DFT results

- Sb2Te3 [R-3m, no. 166], two-dimensional crystal, thickness of 3 layers: PBE+D3 ionization energy 4.56 eV
- scheelite-type O4SiZr, (001) facet, 13.1 Å slab: DFT-PBEsol ionization energy 7.45 eV
- O2PbSn [I-4m2, no. 119], two-dimensional crystal, thickness of 2 layers: r²SCAN+rVV10 ionization energy 4.49 eV
- O4SnTi [I41md, no. 109], (110) facet, 9.5 Å slab: DFT-HSE06 ionization energy 8.93 eV
- brookite (O2Ti), (010) facet, 9.3 Å slab: HSEsol ionization energy 9.03 eV; vs lab value: O2Ti (phase not stated): ionisation energy 7.3 eV
- GeSi3Sn2 [Imm2, no. 44], (100) facet, 8.2 Å thick hydrogen-passivated film: HSE06@PBE ionization energy 4.82 eV
- GeSb2Te4 [R3m, no. 160], two-dimensional crystal, 1-layer: DFT-r2SCAN (remark: doubtful) ionization energy 4.62 eV
- N2SiZn [R-3m, no. 166], (11-20) facet, 7.1 Å slab: revPBE+D3(BJ) (remark: doubtful: the cell's symmetry or starting geometry may have kept it from a lower structure) ionization energy 4.18 eV
- ordered In0.5Ga0.5N [I-42d, no. 122], (110) facet, 6.8 Å slab: RPBE ionization energy 5.10 eV
- BaS [P63/mmc, no. 194], (11-20) facet, 6.6 Å slab: DFT-PBEsol ionization energy 3.87 eV; vs lab value: BaS (cubic, Fm-3m): ionisation energy 4.9 eV (298 K, photoelectric threshold)
- GaSb, (110) facet, 10.8 Å slab: rev-vdW-DF2 ionization energy 4.63 eV; vs lab value: ionisation energy 4.79 eV (single crystal, (110) face, 1x1 surface)
- TiPt2TeSSe4, sheet: DFT-PBE ionization energy 4.72 eV
- OPYZn [R-3m, no. 166], (11-20) facet, 5.8 Å slab: DFT-PBE ionization energy 4.04 eV
- Bi3SbTe6, sheet: PBEsol+D3(BJ) ionization energy 5.32 eV
- gamma-GaSe [R3m, no. 160], two-dimensional crystal, thickness of 3 layers: HSE06@PBE ionization energy 5.73 eV; vs lab value: GaSe (P-6m2): ionisation energy 5.4 eV (ultraviolet photoemission in ultrahigh vacuum)
- InN, (10-10) facet, 9.2 Å slab: DFT (LDA) ionization energy 5.35 eV
- InGaAlAs3 [Cm], (010) surface, 6.2 Å film: DFT-PBEsol ionization energy 5.12 eV
- Y2Si3N4O3 [P-421m], (100) surface, 3.8 Å film: HSE06@PBE ionization energy 5.97 eV
- MgO6Ta2 [P42/mnm, no. 136], (001) facet, 18.4 Å slab: HSE06@PBE ionization energy 8.74 eV
- alpha-SSn [Pnma, no. 62], (010) facet, 8.0 Å slab: DFT-PBE ionization energy 5.05 eV; vs lab value: SSn (Pnma): ionisation energy 4.71 eV (single crystal, 300 K, XPS)
- ordered HfS1.5Se0.5, neutral V_Hf (next to 5 S and 1 Se) in a sheet, 36-atom supercell: DFT-HSE06 (remark: doubtful) ionization energy 6.96 eV
- CuNaSe [P4/nmm, no. 129], (100) facet, 8.1 Å slab: DFT-PBEsol ionization energy 3.43 eV
- ordered Na2Zn0.5Cd0.5S2 [I222, no. 23], (001) facet, 21.8 Å slab: DFT-PBEsol ionization energy 4.84 eV
- AlGaInP3 [Imm2, no. 44], (010) facet, 7.9 Å slab: DFT-r2SCAN ionization energy 5.60 eV
- ordered Mg0.5Cd0.25Zn0.25O [Cm, no. 8], (010) facet, 6.7 Å slab: DFT-HSE06 ionization energy 6.77 eV
- 3R-CuGaO2, (11-20) facet, 8.9 Å slab: r²SCAN+D4 ionization energy 4.72 eV
- CdTe, (110)-oriented film, thickness ≈ 9 Å: PBEsol+D3(BJ) ionization energy 4.85 eV
- α-GaGeTe, two-dimensional crystal, 1-layer: PBE+D3(BJ) ionization energy 5.01 eV
- rock-salt AgCl [Fm-3m, no. 225], (001) facet, 10.9 Å slab: PBE0@PBE ionization energy 7.14 eV; vs lab value: AgCl (Fm-3m): ionisation energy 6 eV (photoemission threshold)
- Ga3As2P [I-4m2], (100) surface, 4.0 Å film: DFT (LDA) ionization energy 5.45 eV
- InAlPSb [R3m], (11-20) surface, 4.2 Å film: DFT (LDA) ionization energy 5.54 eV
- ordered InSbTe0.5Se2.5, two-dimensional crystal: DFT-PBEsol (remark: doubtful) ionization energy 5.66 eV